Q: What does LDA give for Ti<sub>3</sub>Bi<sub>2</sub> [R-3m, no. 166]?
A: The average DOS within approximately ±0.2 eV of the Fermi level is 0.656 states/eV per atom.

Task: estimate the r²SCAN result for Lu<sub>2</sub>AlSi<sub>2</sub> [Immm, no. 71].
Answer: average DOS within approximately ±0.2 eV of the Fermi level 0.429 states/eV per atom, direction-averaged Drude plasma frequency 4.535 eV and directionally averaged resistivity–mean free path product 14.93 10⁻¹⁶ Ω m²

Q: What does LDA give for B2 FeAl?
A: The average DOS within approximately ±0.2 eV of the Fermi level is 1.042 states/eV per atom, the average v<sub>F</sub> is 3.280 10⁵ m/s, the spin polarisation of the electronic states near the Fermi level is -74.13 % and the highest spin moment of any atom is 0.749 μB.
Measurements on FeAl (Pm-3m) find an ordered moment of 0 μB (for Fe).

Q: What does r²SCAN give for Ba2AgAu4Sb3 [P-4m2]?
A: The average DOS within approximately ±0.2 eV of the Fermi level is 0.276 states/eV per atom.

Q: What does SCAN+rVV10 give for SrNiAgZn [R3m, no. 160]?
A: The average DOS within approximately ±0.2 eV of the Fermi level is 0.452 states/eV per atom and the average v<sub>F</sub> is 5.542 10⁵ m/s.

Q: What does AM05 give for Sc<sub>3</sub>GeTe<sub>2</sub> [P-3m1, no. 164] (lattice parameters set to Y<sub>3</sub>GeTe<sub>2</sub> values)?
A: The average DOS within approximately ±0.2 eV of the Fermi level is 0.554 states/eV per atom.

Task: estimate the r²SCAN-L result for AgCu3Al2 [P3m1].
Answer: average DOS within approximately ±0.2 eV of the Fermi level 0.308 states/eV per atom

Task: estimate the AM05 result for MgSn5 [Cmmm].
Answer: average DOS within approximately ±0.2 eV of the Fermi level 0.459 states/eV per atom

Task: estimate the HSE03 result for PdNi<sub>2</sub>Tl [P4/mmm, no. 123].
Answer: average DOS within approximately ±0.2 eV of the Fermi level 0.360 states/eV per atom, spin polarisation of the electronic states near the Fermi level -20.95 % and highest spin moment of any atom 0.920 μB

Task: estimate the r²SCAN result for MgAgBi [P4/nmm].
Answer: average DOS within approximately ±0.2 eV of the Fermi level 0.144 states/eV per atom

Task: estimate the LAK result for MgLaAg<sub>2</sub> [Fm-3m, no. 225].
Answer: average DOS within approximately ±0.2 eV of the Fermi level 1.007 states/eV per atom and average v<sub>F</sub> 3.841 10⁵ m/s

Task: estimate the GGA-PBEsol result for Nb2Ag [I4/mcm] (on the lattice of Nb2Pd) (remark: doubtful: the average over energy may be far from the value at the Fermi level itself, and can even change the other way).
Answer: average DOS within approximately ±0.2 eV of the Fermi level 1.071 states/eV per atom

Q: What does HSE06 give for Co<sub>2</sub>HfGa [P4/mmm, no. 123] (+3% biaxial (001) strain at constant perpendicular cell length)?
A: The average DOS within approximately ±0.2 eV of the Fermi level is 0.390 states/eV per atom, the average v<sub>F</sub> is 4.453 10⁵ m/s, the strain energy E<sub>s</sub> is 29.76 meV/atom and the average in-plane normal stress (+ tensile, − compressive) is 11.09 GPa.

Task: estimate the MS-PBEl result for Rh2ZnGe [P4/mmm].
Answer: average DOS within approximately ±0.2 eV of the Fermi level 0.366 states/eV per atom and average v<sub>F</sub> 4.375 10⁵ m/s

Task: estimate the LDA result for A15 Nb<sub>3</sub>Sn (+1% strain applied along the [111] axis).
Answer: average DOS within approximately ±0.2 eV of the Fermi level 1.484 states/eV per atom

Q: What does HISS give for MgPd5 [Cmmm] (-1.2% biaxial strain in the (001) plane)?
A: The average DOS within approximately ±0.2 eV of the Fermi level is 0.495 states/eV per atom, the strain energy E<sub>s</sub> is 1.340 meV/atom and the average in-plane normal stress (+ tensile, − compressive) is -1.143 GPa.

Q: What does LDA give for WHf2S2Se4 [C2]?
A: The average DOS within approximately ±0.2 eV of the Fermi level is 0.606 states/eV per atom.

Q: What does GGA-PBEsol give for WInO<sub>4</sub> [Cmmm, no. 65]?
A: The average DOS within approximately ±0.2 eV of the Fermi level is 0.217 states/eV per atom, the Hill shear modulus is 80.12 GPa, the Young's modulus (Voigt–Reuss–Hill average) is 212.0 GPa, the Poisson's ratio ν<sub>H</sub> in the Hill approximation is 0.323, the isotropic aggregate V<sub>P</sub> is 6.064 km s⁻¹ and the isotropic aggregate V<sub>S</sub> is 3.099 km s⁻¹.

Q: What does WC give for La4O [Pm-3m] (-2.4% biaxial strain in the (110) plane)?
A: The average DOS within approximately ±0.2 eV of the Fermi level is 1.075 states/eV per atom.

Q: What does GGA-PBEsol give for Sc2RuNi [P4/mmm] (at 20 GPa) (remark: doubtful)?
A: The average DOS within approximately ±0.2 eV of the Fermi level is 0.392 states/eV per atom and the average v<sub>F</sub> is 4.086 10⁵ m/s.

Q: What does MGGAC give for Sc<sub>3</sub>NiCu<sub>2</sub> [P4/mmm, no. 123]?
A: The average DOS within approximately ±0.2 eV of the Fermi level is 0.660 states/eV per atom.

Q: What does LDA give for PbSc2RuO6 [R3] (+1% biaxial strain in the (0001) plane)?
A: The average DOS within approximately ±0.2 eV of the Fermi level is 0.497 states/eV per atom, the spin polarisation of the electronic states near the Fermi level is -90.78 % and the highest spin moment of any atom is 1.371 μB.

Q: What does PBEsol+SOC give for Nb<sub>2</sub>Ru [P-3m1, no. 164] (lattice parameters set to Hf<sub>2</sub>Ru values)?
A: The average DOS within approximately ±0.2 eV of the Fermi level is 0.549 states/eV per atom.

Task: estimate the HSE06 result for SrNiCu<sub>2</sub> [R3m, no. 160].
Answer: average DOS within approximately ±0.2 eV of the Fermi level 0.344 states/eV per atom and average v<sub>F</sub> 7.088 10⁵ m/s